compound, space group, case, method, remark, result, expt.
AlB2-type VB2, P6/mmm, "Ta_V, sublattice concentration 1/8", r2SCAN+SOC, -, substitution energy E_sub 0.50 eV, -
trigonal ScCuSe2, P3m1, -, PBEsol, -, average volume per atom 20.2 Å³/atom, -
tetragonal Ir2Rh, I4/mmm, -, r2SCAN, -, average volume per atom 14.1 Å³/atom, -
tetragonal RhCo6Pt, P4/mmm, "neutral V_Co (next to 8 Co, 2 Pt and 2 Rh), supercell size: 32 atoms", r2SCAN, -, average outward displacement of the defect's nearest neighbors -0.010 Å; greatest distance moved by any host atom 0.055 Å, -
hexagonal CaO(0001), P63/mmc, 9.5 Å slab, r2SCAN-L, doubtful: it includes the strain energy of another functional's geometry, surface energy per unit area 0.70 J/m², "CaO (Fm-3m): mean surface energy = 1.37 J/m² (powder, 296 K, surface enthalpy from heat of solution, heat of dissolution)"
monoclinic WSnS2Te2, Cm, "2D form, 2-layer slab", r2SCAN, doubtful, work function φ 5.41 eV, -
trigonal SnPt2S4Se2, P3m1, "neutral V_S (site 4 of 4), 36-atom cell, μi = μi(pure element)", r2SCAN+D3(BJ), -, formation energy 2.47 eV, -
monoclinic TiSnSe4, C2/m, -, HSE06+D3(BJ), -, theoretical electronic band gap 0.00 eV, -
tetragonal TaAu4, I4/mmm, -, HSEsol, -, average volume per atom 17.0 Å³/atom, -
RuCo2Al3, P4/mmm, -, HSE12, -, electronic DOS in a window of about ±0.2 eV centered on the Fermi energy 0.206 states/eV per atom, -
MgY2ScC, P4/mmm, "neutral Y vacancy, 30-atom cell, from the pure elements", LDA, doubtful: it includes the strain energy of another functional's geometry, formation energy 3.72 eV, -
rhombohedral HfAs, R3m, "neutral V_Hf (site 1 of 2), 28-atom host supercell, Hf-rich regime", PBEsol, -, formation energy 2.61 eV, -
tetragonal Zr2MnPt9, P4/mmm, "neutral Zr_Pt (site 1 of 4), supercell size: 24 atoms", r2SCAN, -, average outward displacement of the defect's nearest neighbors 0.002 Å; greatest distance moved by any host atom 0.058 Å, -
Ba5Ca, Amm2, "neutral Ca-on-Ba antisite (site 1 of 5), 36-atom cell, Ca-rich", PET-OMat-S (machine-learned potential), -, formation energy 0.16 eV, -
AlB2-type HfB2, P6/mmm, "Te substituting for B, 1 in 16", PBEsol, -, substitution energy E_sub 9.75 eV, -
tetragonal MnCo3Al2, P4/mmm, "Hg_Al, sublattice concentration 1/8", PET-OMat-S (machine-learned potential), -, substitution energy E_sub 2.99 eV, -
tetragonal Sr4SbTe2Cl, I4/mmm, -, mBEEF, doubtful: it includes the strain energy of another functional's geometry, formation energy from the elements -1.87 eV per atom, -
monoclinic Mo2PtSe6, C2/m, -, vdW-DF2, doubtful: it includes the strain energy of another functional's geometry, formation energy from the elements -0.26 eV per atom, -
cubic ScNiSn, F-43m, -, PET-OMat-S (machine-learned potential), -, formation energy from the elements -0.61 eV per atom, -
rhombohedral SrRuIr2Ga4, R-3m, -, r2SCAN, -, unit-cell edge length a 4.213 Å; cell length c 27.60 Å, -
SrMg2WN4, Pmn21, -, r2SCAN, -, unit-cell edge length a 7.477 Å; cell parameter along the b axis 5.741 Å; cell length c 5.478 Å, -
monoclinic AlVO3, C2/m, -, r2SCAN, -, average volume per atom 9.6 Å³/atom, -
hexagonal BaNiO3, P63mc, "Cd_Ni, sublattice concentration 1/6", r2SCAN, doubtful, substitution energy E_sub 3.52 eV, -
La2Pd2Sn, P4/mbm, -, PBEsol, -, elastic modulus C33 119.8 GPa; elastic modulus C44 38.88 GPa; ν_VRH 0.331; longitudinal wave velocity of the polycrystalline aggregate 3.874 km s⁻¹; transverse sound velocity vt of the polycrystalline aggregate 1.946 km s⁻¹; Debye temperature ΘD from the average sound velocity 225.9 K, -
C40 TaSi2, -, -, MGGAC, -, electronic DOS in a window of about ±0.4 eV centered on the Fermi energy 0.271 states/eV per atom, -
hexagonal Ta2NbN3, P63/mmc, "neutral V_Nb, 48-atom cell, μi = μi(pure element)", HSE06, doubtful: it includes the strain energy of another functional's geometry, formation energy 3.35 eV, -
monoclinic Sn2S3, P21/m, "2D form, 2-layer slab", rVV10, -, valence band maximum below the vacuum level 5.62 eV, "Sn2S3 (Pnma): ionisation energy = 4.66 eV (single crystal, XPS valence band edge and secondary electron cutoff)"
hexagonal Ti17Sn, P6/mmm, near configuration, PBEsol, -, electronic DOS in a window of about ±0.4 eV centered on the Fermi energy 1.097 states/eV per atom; E_int of the pair (< 0 for attraction) 0.630 eV, -
orthorhombic Sr3SeTe2(001), Immm, 20.6 Å slab, r2SCAN, -, surface energy per unit area 0.61 J/m², -
orthorhombic ordered Ba0.75Ca0.25Te, Cmmm, -, HSE06, -, formation energy from the elements -1.96 eV per atom, -
Ti3Sb, I4/mcm, "(101) surface, 7.0 Å film", LDA, -, electronic DOS in a window of about ±0.2 eV centered on the Fermi energy 1.258 states/eV per atom, -
Pd, Fm-3m, "(311) surface, 8.2 Å film", r2SCAN, -, average distance from each atom to its closest neighbor 2.689 Å; slab thickness d between the centres of the outermost atoms 6.861 Å; min. internuclear distance 2.672 Å, -